compound, space group, method, remark, result, experiment
Ho2OsGe2, "C2/m, #12", r2SCAN, "metallic, and in good metals electrons carry most of the heat", electronic thermal conductivity by Wiedemann Franz at 300 K 4.8 W/(m K); bulk over shear modulus 1.80; longitudinal sound speed 4.25 km/s; transverse sound speed 2.40 km/s; mean sound speed 2.67 km/s; Debye temperature 292 K; minimum lattice thermal conductivity 0.68 W/(m K), -
LaRh3Si2, "Imma, #74", r2SCAN, "metallic, and in good metals electrons carry most of the heat", electronic thermal conductivity by Wiedemann Franz at 300 K 39 W/(m K); bulk over shear modulus 1.88; longitudinal sound speed 5.95 km/s; transverse sound speed 3.32 km/s; mean sound speed 3.70 km/s; Debye temperature 433 K; minimum lattice thermal conductivity 1.1 W/(m K), "Debye temperature 428 K (orthorhombic ErRh3Si2 type, ceramic, calorimetric, low-temperature specific heat)"
Ti3TaC4, "Cmmm, #65", r2SCAN, "metallic, and in good metals electrons carry most of the heat", electronic thermal conductivity by Wiedemann Franz at 300 K 53 W/(m K); bulk over shear modulus 1.31; longitudinal sound speed 8.75 km/s; transverse sound speed 5.39 km/s; mean sound speed 5.94 km/s; Debye temperature 811 K; minimum lattice thermal conductivity 2.3 W/(m K), -
Hf2ZrC2, "R-3m, #166", r2SCAN, "metallic, and in good metals electrons carry most of the heat", electronic thermal conductivity by Wiedemann Franz at 300 K (PBEsol + spin-orbit coupling) 35 W/(m K); bulk over shear modulus 2.32; longitudinal sound speed 4.99 km/s; transverse sound speed 2.61 km/s; mean sound speed 2.92 km/s; Debye temperature 351 K; minimum lattice thermal conductivity 0.93 W/(m K), -
LuPd2Sn, Fm-3m, r2SCAN, "metallic, and in good metals electrons carry most of the heat", electronic thermal conductivity by Wiedemann Franz at 300 K 17 W/(m K); bulk over shear modulus 3.93; longitudinal sound speed 3.88 km/s; transverse sound speed 1.69 km/s; mean sound speed 1.91 km/s; Debye temperature 215 K; minimum lattice thermal conductivity 0.58 W/(m K), "Debye temperature 246 K (cubic L21 Heusler, ceramic, calorimetric, relaxation calorimetry)"
BaMgAgGe2, "I-4m2, #119", r2SCAN, "metallic, and in good metals electrons carry most of the heat", electronic thermal conductivity by Wiedemann Franz at 300 K 40 W/(m K); bulk over shear modulus 1.41; longitudinal sound speed 4.31 km/s; transverse sound speed 2.60 km/s; mean sound speed 2.87 km/s; Debye temperature 298 K; minimum lattice thermal conductivity 0.64 W/(m K), -
hcp Mg, "P63/mmc, #194", r2SCAN, "metallic, and in good metals electrons carry most of the heat", electronic thermal conductivity by Wiedemann Franz at 300 K 180 W/(m K); bulk over shear modulus 1.79; longitudinal sound speed 6.24 km/s; transverse sound speed 3.53 km/s; mean sound speed 3.93 km/s; Debye temperature 414 K; minimum lattice thermal conductivity 0.93 W/(m K), "longitudinal speed of sound 5.823 km/s (293 K), transverse speed of sound 3050 m/s (mean value), mean speed of sound 3.409 km/s (Debye average of CRC Handbook measured speeds), Debye temperature 406 K"
rocksalt ThC, -, r2SCAN, "metallic, and in good metals electrons carry most of the heat", electronic thermal conductivity by Wiedemann Franz at 300 K 14 W/(m K); bulk over shear modulus 1.78; longitudinal sound speed 4.82 km/s; transverse sound speed 2.73 km/s; mean sound speed 3.03 km/s; Debye temperature 337 K; minimum lattice thermal conductivity 0.79 W/(m K), "Debye temperature 262 K (calorimetric, heat capacity)"
LaIrAl5, "P4/mmm, #123", r2SCAN, "metallic, and in good metals electrons carry most of the heat", electronic thermal conductivity by Wiedemann Franz at 300 K 53 W/(m K); bulk over shear modulus 1.36; longitudinal sound speed 5.78 km/s; transverse sound speed 3.52 km/s; mean sound speed 3.89 km/s; Debye temperature 431 K; minimum lattice thermal conductivity 0.99 W/(m K), -
Ag5In, R32, r2SCAN, "metallic, and in good metals electrons carry most of the heat", electronic thermal conductivity by Wiedemann Franz at 300 K 150 W/(m K); bulk over shear modulus 3.64; longitudinal sound speed 3.64 km/s; transverse sound speed 1.63 km/s; mean sound speed 1.84 km/s; Debye temperature 209 K; minimum lattice thermal conductivity 0.56 W/(m K), -
Nb3Au2, I4/mmm, r2SCAN, "metallic, and in good metals electrons carry most of the heat", electronic thermal conductivity by Wiedemann Franz at 300 K 26 W/(m K); bulk over shear modulus 4.63; longitudinal sound speed 4.35 km/s; transverse sound speed 1.78 km/s; mean sound speed 2.02 km/s; Debye temperature 231 K; minimum lattice thermal conductivity 0.65 W/(m K), -
MgNiGa2, "Cmcm, #63", r2SCAN, "metallic, and in good metals electrons carry most of the heat", electronic thermal conductivity by Wiedemann Franz at 300 K 69 W/(m K); bulk over shear modulus 2.15; longitudinal sound speed 5.04 km/s; transverse sound speed 2.70 km/s; mean sound speed 3.02 km/s; Debye temperature 362 K; minimum lattice thermal conductivity 0.94 W/(m K), -
HfTaB4, "Immm, #71", r2SCAN, "metallic, and in good metals electrons carry most of the heat", electronic thermal conductivity by Wiedemann Franz at 300 K 100 W/(m K); bulk over shear modulus 1.23; longitudinal sound speed 7.11 km/s; transverse sound speed 4.44 km/s; mean sound speed 4.89 km/s; Debye temperature 689 K; minimum lattice thermal conductivity 2.0 W/(m K), -
gamma′-Fe3PdN, -, r2SCAN, "metallic, and in good metals electrons carry most of the heat", electronic thermal conductivity by Wiedemann Franz at 300 K (PBEsol) 24 W/(m K); bulk over shear modulus 4.37; longitudinal sound speed 5.65 km/s; transverse sound speed 2.37 km/s; mean sound speed 2.68 km/s; Debye temperature 354 K; minimum lattice thermal conductivity 1.1 W/(m K), -
Ir2AuZn4, Cmmm, r2SCAN, "metallic, and in good metals electrons carry most of the heat", electronic thermal conductivity by Wiedemann Franz at 300 K 100 W/(m K); bulk over shear modulus 2.60; longitudinal sound speed 4.41 km/s; transverse sound speed 2.22 km/s; mean sound speed 2.49 km/s; Debye temperature 298 K; minimum lattice thermal conductivity 0.80 W/(m K), -
EuPdTl2, "Cmcm, #63", r2SCAN, "metallic, and in good metals electrons carry most of the heat", electronic thermal conductivity by Wiedemann Franz at 300 K (PBEsol) 28 W/(m K); bulk over shear modulus 4.18; longitudinal sound speed 2.54 km/s; transverse sound speed 1.08 km/s; mean sound speed 1.22 km/s; Debye temperature 125 K; minimum lattice thermal conductivity 0.31 W/(m K), -